At the r²SCAN+rVV10 level, monoclinic PbP [C2/m] (remark: without LO-TO splitting) shows a highest phonon wavenumber at q = 0 (without LO–TO splitting) of 466 cm-1.
At the GGA-PBEsol level, 8H-ZnS [P63mc] (at 6 gigapascals) (remark: without LO-TO splitting) shows a highest phonon wavenumber at q = 0 (without LO–TO splitting) of 369 cm-1. When ZnS (F-43m) at ambient pressure is measured, the highest zone-centre phonon is 277 cm⁻¹ (Raman scattering at room temperature).
At the PET-OMat-S (machine-learned potential) level, cubic Ta2WTi [Fm-3m] (remark: without LO-TO splitting) shows a highest phonon wavenumber at q = 0 (without LO–TO splitting) of 216 cm-1.
At the MACE-MPA-0+D3(BJ) (machine-learned potential) level, K2Cu2SSe [Amm2] (remark: without LO-TO splitting) shows a highest phonon wavenumber at q = 0 (without LO–TO splitting) of 413 cm-1.
According to optB88-vdW, galena (PbS) [Fm-3m] (under uniaxial strain of +1% in the [110] direction, other dimensions fixed) (remark: without LO-TO splitting) has a highest phonon wavenumber at q = 0 (without LO–TO splitting) of 37 cm-1. When unstrained PbS (Fm-3m) is measured, the highest zone-centre phonon is 65.04 cm⁻¹ (300 K, zone-centre TO phonon).
According to HSE, cubic W2CrFe [Fm-3m] (remark: without LO-TO splitting) has a highest phonon wavenumber at q = 0 (without LO–TO splitting) of 285 cm-1.
At the r²SCAN level, Mg2ZrN2 [P-3m1] (remark: without LO-TO splitting) shows a highest phonon wavenumber at q = 0 (without LO–TO splitting) of 490 cm-1.
According to GGA-PBEsol, tetragonal TbFe2B2 [I4/mmm] (remark: without LO-TO splitting) has a highest phonon wavenumber at q = 0 (without LO–TO splitting) of 616 cm-1.
At the CHGNet 0.3.0 (machine-learned potential) level, WC-type ZrTe (under uniaxial strain of -0.75% in the [11-20] direction) (remark: doubtful: it relaxed to a cell whose proportions differ from the given one's by over 8%; without LO-TO splitting) shows a highest phonon wavenumber at q = 0 (without LO–TO splitting) of 153 cm-1.
According to PET-MAD-S 1.6 (machine-learned potential), trigonal LaRhPoO6 [P312] (remark: without LO-TO splitting) has a highest phonon wavenumber at q = 0 (without LO–TO splitting) of 630 cm-1.
At the HSE level, orthorhombic Ba2Ir2RhAuB4 [C222] (remark: without LO-TO splitting) shows a highest phonon wavenumber at q = 0 (without LO–TO splitting) of 660 cm-1.
According to WC, tetragonal AgZn2BO4 [I-42m] (remark: without LO-TO splitting) has a highest phonon wavenumber at q = 0 (without LO–TO splitting) of 887 cm-1.
According to MACE-MPA-0+D3(BJ) (machine-learned potential), rhombohedral RbK4AuBi2 [R-3m] (remark: without LO-TO splitting) has a highest phonon wavenumber at q = 0 (without LO–TO splitting) of 148 cm-1.
According to r²SCAN, rhombohedral K2CdGeCl6 [R3] (remark: without LO-TO splitting) has a highest phonon wavenumber at q = 0 (without LO–TO splitting) of 268 cm-1.
At the PET-OMat-S (machine-learned potential) level, trigonal ordered ZnS0.25Se0.75 [P3m1] (at 6 gigapascals) (remark: without LO-TO splitting) shows a highest phonon wavenumber at q = 0 (without LO–TO splitting) of 335 cm-1.
At the r²SCAN level, tetragonal AlGaS5 [I-4] (remark: without LO-TO splitting) shows a highest phonon wavenumber at q = 0 (without LO–TO splitting) of 480 cm-1.
According to r²SCAN, monoclinic ordered CuGaS0.5Te1.5 [C2] (under biaxial strain of +2% in the (001) plane, other dimensions fixed) (remark: without LO-TO splitting) has a highest phonon wavenumber at q = 0 (without LO–TO splitting) of 276 cm-1.
According to MACE-MPA-0 (machine-learned potential), orthorhombic LaLuO3 [Pnma] (remark: without LO-TO splitting) has a highest phonon wavenumber at q = 0 (without LO–TO splitting) of 602 cm-1.
According to DFT-LDA, hexagonal ordered RbAgSe0.5Te0.5 [P-6m2] (-2% (10-10) biaxial strain) (remark: without LO-TO splitting) has a highest phonon wavenumber at q = 0 (without LO–TO splitting) of 185 cm-1.
According to GFN1-xTB (tight binding), hexagonal WTiS2Se2 [P-6m2] (remark: without LO-TO splitting) has a highest phonon wavenumber at q = 0 (without LO–TO splitting) of 435 cm-1.
According to PET-OMat-S (machine-learned potential), V3Zn [P4/mmm] (remark: without LO-TO splitting) has a highest phonon wavenumber at q = 0 (without LO–TO splitting) of 301 cm-1.
According to PET-OMAD-S (machine-learned potential), trigonal In2Al4P3As3 [P3m1] (remark: without LO-TO splitting) has a highest phonon wavenumber at q = 0 (without LO–TO splitting) of 441 cm-1.
According to PBEsol+D4+SOC, tetragonal Sr2SeF2 [I4/mmm] (remark: without LO-TO splitting) has a highest phonon wavenumber at q = 0 (without LO–TO splitting) of 321 cm-1.
According to PET-MAD-S 1.6 (machine-learned potential), RhPdCuAl [F-43m] (at 3 GPa) (remark: without LO-TO splitting) has a highest phonon wavenumber at q = 0 (without LO–TO splitting) of 291 cm-1.
At the PET-MAD-S 1.6+D3(BJ) (machine-learned potential) level, monoclinic ScInTe3 [P21/m] (remark: without LO-TO splitting) shows a highest phonon wavenumber at q = 0 (without LO–TO splitting) of 248 cm-1.
At the GGA-PBEsol level, trigonal ordered Zr0.5Ti0.5As [P-3m1] (remark: without LO-TO splitting) shows a highest phonon wavenumber at q = 0 (without LO–TO splitting) of 256 cm-1.
According to r²SCAN+D3(BJ)-ATM, CsIrSe2 [P-3m1] (remark: without LO-TO splitting) has a highest phonon wavenumber at q = 0 (without LO–TO splitting) of 212 cm-1.
According to r²SCAN, tetragonal GeSi2 [I-4m2] (-1% (001) biaxial strain) (remark: without LO-TO splitting) has a highest phonon wavenumber at q = 0 (without LO–TO splitting) of 494 cm-1.
At the DFT-LDA level, tetragonal Ag2GaSn [P4/mmm] (remark: without LO-TO splitting) shows a highest phonon wavenumber at q = 0 (without LO–TO splitting) of 146 cm-1.
At the PET-OMat-S (machine-learned potential) level, cubic BaFeO3 [Pm-3m] (remark: without LO-TO splitting) shows a highest phonon wavenumber at q = 0 (without LO–TO splitting) of 425 cm-1.
At the MACE-MPA-0 (machine-learned potential) level, cubic WSe3 [Im-3] (-3% (001) biaxial strain) (remark: without LO-TO splitting) shows a highest phonon wavenumber at q = 0 (without LO–TO splitting) of 250 cm-1.
According to AM05, NiAs-type AlAs [P63/mmc] (+2% uniaxial strain along [0001]) (remark: without LO-TO splitting) has a highest phonon wavenumber at q = 0 (without LO–TO splitting) of 356 cm-1. Experiment gives unstrained AlAs (zinc blende, F-43m) a highest zone-centre phonon of 363 cm⁻¹ (Raman).